Calculated properties

## trigonal Te in P3_121, -3% uniaxial strain along [1-100]
PBE+D3(BJ) results
lowest optical phonon at the zone centre (negative if imaginary): 76.82 cm⁻¹

## Zn4SSe2Te in Pmm2, +2% uniaxial strain along [100]
PBEsol results
lattice constant a: 4.101 Å
lattice constant b: 4.021 Å
lattice constant c: 11.14 Å
density: 5.237 g/cm³
mean distance to the nearest neighbour: 2.436 Å
shortest distance from Zn to its first shell of neighbours: 2.368 Å

## In4P2AsSb in P-42m
LDA results
bulk modulus: 60 GPa

## LaAlH6 in R-3m, -0.5% biaxial strain in the (0001) plane
PBEsol results
lattice constant a: 6.403 Å
lattice constant c: 6.252 Å
density: 3.859 g/cm³
mean distance to the nearest neighbour: 1.812 Å
shortest distance from La to its first shell of neighbours: 2.376 Å
longest distance from La to its first shell of neighbours: 2.403 Å
experiment: unstrained LaAlH6 (R-3m): a = 6.514, c = 6.327 Å (synchrotron powder XRD)

## RbSn2AsBr2 in P-6m2
PBE results
elastic constant C44: 15.09 GPa
Poisson's ratio (Hill average): 0.312
longitudinal speed of sound in a polycrystal: 3.026 km/s
transverse speed of sound in a polycrystal: 1.582 km/s
elastic Debye temperature: 163.8 K

## β-Si3N4, started as P63/m
LDA results
volume: 10.2 Å³ per atom
experiment: volume 10.40 Å³/atom (295 K, diffraction)

## IrMoO5 in Amm2, -1.6% biaxial strain in the (001) plane
PBE results
remark: doubtful
density of states within about 0.2 eV of the Fermi level: 0.250 states/eV per atom

## B20 PtAl in P2_13
optB88-vdW results
remark: doubtful
density of states within about 0.2 eV of the Fermi level: 0.184 states/eV per atom

## Ti3Cr2N5 in C2/m
PBEsol results
shortest distance from Ti to its first shell of neighbours: 2.041 Å
longest distance from Ti to its first shell of neighbours: 2.132 Å

## Y2BAlN4 in Pmm2
r2SCAN results
remark: doubtful: it includes the strain energy of another functional's geometry
energy of formation: -0.94 eV per atom

## Ba2Mn2Sb2O in P63/mmc
MACE-MPA-0 (machine-learned potential) results
volume: 28.9 Å³ per atom
experiment: volume 27.50 Å³/atom (diffraction)

## PbCdSSe in R3m
PBEsol results
mean electron mass: 0.48 electron masses

## In3AsSb2 in Imm2, +1.5% biaxial strain in the (001) plane
PET-OMAD-S (machine-learned potential) results
lowest optical phonon at the zone centre (negative if imaginary): 40.14 cm⁻¹

## In2SeS in R3m
PBE+D3(BJ) results
energy of formation: -0.54 eV per atom

## InSc5N6 in Cm
WC results
volume: 13.5 Å³ per atom

## BaSrSnZrO6 in Pmmm
LDA results
remark: doubtful
hole mass (harmonic mean over directions): 1.116 m_e

## AgHF2 in R-3m
PBE results
remark: doubtful
static permittivity: 12.1

## AlB2-type YB2, -1% uniaxial strain along [11-20]
PET-MAD-S 1.6 (machine-learned potential) results
energy relative to the unstrained cell: 1.206 meV/atom
uniaxial stress, positive in tension: -3.151 GPa

## PtSe in Fm-3m
PBEsol results
elastic constant C44: 10.46 GPa
Poisson's ratio (Hill average): 0.401

## Nb8C5N in Cmmm, -1% biaxial strain in the (010) plane
LDA results
longest distance from N to its first shell of neighbours: 2.160 Å
strain normal to the (010) plane: 0.570 %

## BaSrHf2O6 in P4/mmm, +6.75% shear strain between [001] and [110]
LDA results
remark: doubtful: the result may have an error that comes from the set-up or the analysis
mean electron mass: 0.44 electron masses

## LiPSe2 in Cc, +2.4% biaxial strain in the (100) plane
PBEsol results
volume: 21.1 Å³ per atom

## V7SbO12 in C2/m
PBE+U results
energy of formation: -2.25 eV per atom

## Ba2ZrSnO6 in P4/mmm
PET-MAD-S 1.6 (machine-learned potential) results
volume: 14.5 Å³ per atom

## CaPCl in I4mm
PET-OMat-S (machine-learned potential) results
energy of formation: -0.94 eV per atom

## Sc3AlB2N6 in Amm2
PET-OMAD-S (machine-learned potential) results
remark: doubtful: it includes the strain energy of another functional's geometry
energy of formation: -0.78 eV per atom

## Fe3Co in R-3m, +0.5% uniaxial strain along [11-20]
PET-OMat-S (machine-learned potential) results
volume: 10.7 Å³ per atom

## InGaSe3 in R-3c
PW91 results
calculated band gap: 0.00 eV

## FeNiHg4 in P6_222
PBE results
volume: 19.5 Å³ per atom

## AgCuH2O2 in P-4m2
MACE-MPA-0 (machine-learned potential) results
remark: without LO-TO splitting
top optical phonon: 3484 cm⁻¹

## Mg2Cd2ZnHgTe6 in C2, -1% biaxial strain in the (100) plane
r2SCAN results
mean electron mass: 0.12 electron masses

## RhCo3 in P-6m2
PBEsol results
volume: 11.3 Å³ per atom